[PET-OMat-S (machine-learned potential)] HfTiV2O8 in Cm, +1.2% biaxial strain in the (010) plane: ΔE vs. the undeformed cell = 3.389 meV per atom, average of the two in-plane principal stresses (tension taken as positive) = 3.515 GPa
[PBEsol] TaVO5 in P21/m, -3% uniaxial strain along [100]: directional harmonic mean hole mass ⟨1/m_h*⟩⁻¹ = 2.144 mₑ, ΔE vs. the undeformed cell = 14.88 meV per atom, tension-positive uniaxial stress = -13.40 GPa
[PBE] LaPb2NbO6 in No. 25 (remark: doubtful): directional harmonic mean hole mass ⟨1/m_h*⟩⁻¹ = 0.895 mₑ
[LAK] YGaO3 in R-3c: directional harmonic mean hole mass ⟨1/m_h*⟩⁻¹ = 1.348 mₑ
[r²SCAN] SiO2 in No. 180: calculated band gap E_g = 6.29 eV; vs experimental value: SiO2 (phase not stated): band gap = 9.0 eV (300 K)
[LDA] BaAl2ZrSe6 in I-42m (remark: doubtful: it includes the strain energy of another functional's geometry): E_f = -0.99 eV atom⁻¹
[r²SCAN] Ti3Hg in No. 221: bulk modulus B_0 = 125 GPa
[PBEsol] hexagonal Na3Sb in P63/mmc, +1.5% biaxial strain in the (0001) plane: lattice parameter a = 5.383 Å, c-axis length = 9.408 Å, volumetric mass density = 2.683 g/cm3, mean nearest-neighbor separation = 3.117 Å, shortest Sb–neighbor distance in the first coordination shell = 3.108 Å, first-shell Sb bond distance (max.) = 3.486 Å; vs experimental value: unstrained Na3Sb (DO18, P63/mmc): a = 5.37, c = 9.52 Å; unstrained Na3Sb (hexagonal, P63/mmc): density = 2.67 g/cm³ (calculated from crystal structure)
[GFN1-xTB (tight binding)] CdMgGa4O8 in No. 216, +2% biaxial strain in (001), no Poisson relaxation: ΔE vs. the undeformed cell = 5.392 meV per atom, average of the two in-plane principal stresses (tension taken as positive) = 3.559 GPa
[PBE] KBiHf2O6 in No. 38, +2.4% (001) biaxial strain: first-shell Bi bond distance (max.) = 2.493 Å, out-of-plane strain ε_⊥ for the (001) orientation = -1.926 %
[PBEsol] Fe3O4 in No. 227, +0.8% (110) biaxial strain (remark: not the ground state): calculated band gap E_g = 0.00 eV
[PET-MAD-S 1.6+D3(BJ) (machine-learned potential)] ZrPtSe4 in P2/c, -0.5% biaxial strain in the (100) plane (remark: without LO-TO splitting): highest phonon wavenumber at q = 0 (without LO–TO splitting) = 246 cm-1
[PET-OMAD-S (machine-learned potential)] GaScIn2N4 in No. 8: E_f = -0.43 eV atom⁻¹
[PET-OMat-S (machine-learned potential)] YInN2 in No. 164: mean atomic volume = 13.9 Å3/atom
[PBEsol] WN in P63mc, +2.4% biaxial strain in the (10-10) plane: c-axis length = 6.570 Å, volumetric mass density = 13.87 g/cm3, mean nearest-neighbor separation = 2.035 Å, shortest N–neighbor distance in the first coordination shell = 2.035 Å, first-shell N bond distance (max.) = 2.088 Å, out-of-plane strain ε_⊥ for the (10-10) orientation = -2.576 %; vs experimental value: unstrained WN (hexagonal, P-6m2): density = 15.94 g/cm³
[HSE06] W2Se3Te, sheet: calculated band gap E_g = 1.90 eV
[PW91] PtAl2 in I4/mmm (remark: without LO-TO splitting): highest phonon wavenumber at q = 0 (without LO–TO splitting) = 432 cm-1
[PET-MAD-S 1.6 (machine-learned potential)] Ta4WVC6 in No. 156, -2.4% (0001) biaxial strain: ΔE vs. the undeformed cell = 16.47 meV per atom, average of the two in-plane principal stresses (tension taken as positive) = -10.70 GPa
[rev-vdW-DF2] PaN in No. 225: mean atomic volume = 15.1 Å3/atom
[PBE] KScHf2O6 in Amm2: directional harmonic mean hole mass ⟨1/m_h*⟩⁻¹ = 1.825 mₑ
[LDA] Nb2Mo2Se5Te3 in No. 6, ε = +1.6% along [001], all other strain components zero: calculated band gap E_g = 0.00 eV
[PBEsol] Pb2ZrTiO6 in No. 160: static dielectric constant = 140.0; vs experimental value: PbZr0.5Ti0.5O3 (alloy): static permittivity = 1800
[MACE-MPA-0 (machine-learned potential)] MnP-type IrSi in Pnma, at 7.5 GPa: mean atomic volume = 13.8 Å3/atom; vs experimental value: IrSi (Pnma) at ambient pressure: volume = 13.99 Å³/atom (diffraction)
[PET-OMat-S (machine-learned potential)] Pt5InAl in No. 123: bulk modulus B_0 = 175 GPa